First-principles data

ZrFe<sub>2</sub>Ir<sub>5</sub> intermetallic (space group #139) by DFT-r2SCAN -> largest atomic magnetic moment 3.16 μB, magnetic polarization J 0.00 T, absolute spin polarisation at the Fermi level 0.0 %, energy of the lowest non-ferromagnetic order relative to the ferromagnetic state -99 meV per magnetic atom
scandium cobalt silicide ScCoSi (space group #189) by DFT-r2SCAN -> largest atomic magnetic moment 1.01 μB, magnetic polarization J 0.00 T, absolute spin polarisation at the Fermi level 0.0 %, energy of the lowest non-ferromagnetic order relative to the ferromagnetic state -9 meV per magnetic atom
C15 ZrFe<sub>2</sub> by DFT-r2SCAN -> largest atomic magnetic moment 2.51 μB, magnetic polarization J 0.93 T, absolute spin polarisation at the Fermi level 11 %, energy of the lowest non-ferromagnetic order relative to the ferromagnetic state 151 meV per magnetic atom; vs experimental value: ordered moment = 2.11 μB (single crystal, for Fe, 4.2 K, polarized and unpolarized neutron diffraction), saturation moment per atom = 1.153 μB (single crystal, 4.2 K, saturation magnetization)
potassium iron oxide K<sub>2</sub>FeO<sub>3</sub> (space group #63) by r2SCAN+U (remark: the magnetic order is undecided) -> largest atomic magnetic moment 3.13 μB, magnetic polarization J 0.00 T, energy of the lowest non-ferromagnetic order relative to the ferromagnetic state -1 meV per magnetic atom
HgTi<sub>2</sub>OTe<sub>2</sub> (space group #123) by DFT-r2SCAN -> largest atomic magnetic moment 0.48 μB, magnetic polarization J 0.00 T, absolute spin polarisation at the Fermi level 0.0 %, energy of the lowest non-ferromagnetic order relative to the ferromagnetic state -24 meV per magnetic atom
cobalt manganese fluoride CoMn<sub>2</sub>F<sub>6</sub> (space group #2) by r2SCAN+U -> largest atomic magnetic moment 4.24 μB, magnetic polarization J 0.72 T, energy of the lowest non-ferromagnetic order relative to the ferromagnetic state -18 meV per magnetic atom
bismuth iron oxide BiFeO<sub>3</sub> (space group #54) by DFT-r2SCAN -> largest atomic magnetic moment 3.60 μB, magnetic polarization J 0.00 T, energy of the lowest non-ferromagnetic order relative to the ferromagnetic state -249 meV per magnetic atom; vs experimental value: BiFeO3 (R3c): ordered moment = 3.75 μB (for Fe), saturation magnetisation = 0.0146 T (nanostructure, 300 K, weak ferromagnetism, nanocrystalline film, from hysteresis loop)
KCrCl2 (space group I4/mcm) by r2SCAN+U -> largest atomic magnetic moment 4.07 μB, magnetic polarization J 0.00 T, energy of the lowest non-ferromagnetic order relative to the ferromagnetic state -65.2 meV per magnetic atom